Simulation summary

Formula & Symmetry & Method & Remark & Result & expt. \\
\hline
Fm-3m Al(111) on Pna21 MgGeN2(100) & - & r2SCAN+rVV10 with HSE06 band edges & this method failed a lab check: a barrier's change between two metals on one substrate & electron barrier 1.56 eV; hole barrier 2.60 eV & - \\
ZrSeS/WSSe vdW heterojunction & - & HSE06 with r2SCAN's spin-orbit shift & - & computed lower sheet's gap 1.90 eV; computed upper sheet's gap 1.38 eV & - \\
hexagonal Ho(10$\bar{1}$0) on cubic ZnS(100) & - & r2SCAN+rVV10 & this method failed a lab check: work of separation & work of separation 2.81 J/m² & - \\
tetragonal Mo$_{2}$N(001) on cubic BaSnO$_{3}$(100) & - & r2SCAN+rVV10 & - & shortest distance across 2.17 Å; interface dipole 0.0482 eV & - \\
cubic ZnS(110) with a cubic TmIn$_{3}$(110) overlayer & - & r2SCAN+rVV10 with HSE06 band edges & this method failed a lab check: a barrier's change between two metals on one substrate; 4f levels left out & electron barrier 1.21 eV; hole barrier 2.19 eV & - \\
orthorhombic SrNbO$_{3}$(010) on orthorhombic SrHfO$_{3}$(010) & - & r2SCAN+rVV10 & - & shortest distance across 2.04 Å; interface dipole 1.49 eV & - \\
F-43m GaP(110) on R-3 Y6WO12(01-12) & - & r2SCAN+rVV10 with HSE06 band edges & - & valence offset (film less substrate) 1.84 eV; conduction offset (film less substrate) -0.368 eV & - \\
Hf$_{2}$PbO$_{6}$ & Pbcn, no. 60 & DFT (r2SCAN) & - & formation energy -2.83 eV per atom & - \\
cubic ZnRh$_{2}$O$_{4}$(110) on cubic ZrO$_{2}$(110) & - & r2SCAN+rVV10 & - & work of separation 2.74 J/m²; shortest distance across 1.94 Å; interface dipole 1.55 eV & - \\
W(110) deposited on Ti-terminated Ti$_{2}$AlN(0001) (211 MAX type) & - & r2SCAN+rVV10 & - & work of separation 6.26 J/m²; work of adhesion (at most twice the metal's surface energy) 6.26 J/m²; contact angle 53.2 degrees; spacing 2.33 Å & - \\
P63/mmc CuScO2(11-20) on P4mm BaTiO3(100) & - & r2SCAN+rVV10 & - & work of separation 1.74 J/m²; shortest distance across 1.92 Å; interface dipole -1.16 eV & - \\
F-43m CdTe(110) on Pnma GeSe(100) & - & r2SCAN+rVV10 with HSE06 band edges & - & valence offset (film less substrate) -0.674 eV; conduction offset (film less substrate) -0.715 eV & - \\
tetragonal BaTiO$_{3}$(100)/tetragonal Rb$_{2}$HgO$_{2}$(001) heterojunction, lattice match 2 & - & r2SCAN+rVV10 with HSE06 band edges & - & valence offset (film less substrate) -1.84 eV; conduction offset (film less substrate) -1.95 eV & - \\
cubic AlSb(110) with a cubic PtAl(110) overlayer & - & r2SCAN+rVV10 with HSE06 band edges & this method failed a lab check: a barrier's change between two metals on one substrate & electron barrier 0.915 eV; hole barrier 0.639 eV & - \\
InAs/InAlAs (In fraction 0.4375) heterostructure, (110) orientation, at the in-plane lattice constant of InP & - & HSE06 + spin-orbit coupling & - & electron barrier from the first layer into the second 0.659 eV; hole barrier from the first layer into the second 0.463 eV; computed first layer's gap 0.375 eV; computed second layer's gap 1.50 eV & - \\
orthorhombic CaTiO$_{3}$(010) on tetragonal SrWO$_{4}$(001) & - & r2SCAN+rVV10 & - & work of separation 1.37 J/m²; shortest distance across 2.18 Å; interface dipole 0.897 eV & - \\
cubic TiC(100) on hexagonal YGa$_{2}$(0001) & - & r2SCAN+rVV10 & - & work of separation 2.32 J/m²; shortest distance across 2.46 Å; contact potential 0.822 eV & - \\
amorphous Al0.7Si0.3O0.66N0.66 on 4H-SiC & - & DFT (r2SCAN) & a learned potential made the glass & insulator density 2.74 g/cm³; insulator's optical permittivity 3.16 & - \\
cubic BaMoO$_{3}$(100) on cubic Al(100) & - & r2SCAN+rVV10 & - & work of separation 2.41 J/m²; shortest distance across 1.98 Å; contact potential -1.12 eV & - \\
TeO$_{3}$ & P6$_{3}$22, no. 182 & hybrid DFT (HSE06) & - & computed least direct gap 2.19 eV; computed band gap with spin-orbit coupling 1.96 eV & TeO3 (VF3-type rhombohedral (phase I, beta-TeO3), R-3c): band gap 3.25 eV (powder) \\
P63mc BeO(10-10) on Pna21 ZnGeN2(100) & - & r2SCAN+rVV10 with HSE06 band edges & - & valence offset (film less substrate) -1.95 eV; conduction offset (film less substrate) 4.38 eV & - \\
hexagonal La(0001) on tetragonal ZrSiO$_{4}$(100) & - & r2SCAN+rVV10 & this method failed a lab check: work of separation & work of separation 1.79 J/m² & - \\
cubic ZrOS(110) on rhombohedral SrCN$_{2}$(01$\bar{1}$2) & - & r2SCAN+rVV10 & - & work of separation 1.32 J/m²; shortest distance across 2.26 Å; interface dipole 2.40 eV & - \\
cubic CaO(100) with a cubic MgAg(100) overlayer & - & r2SCAN+rVV10 with HSE06 band edges & this method failed a lab check: a barrier's change between two metals on one substrate & electron barrier 0.492 eV; hole barrier 4.82 eV & - \\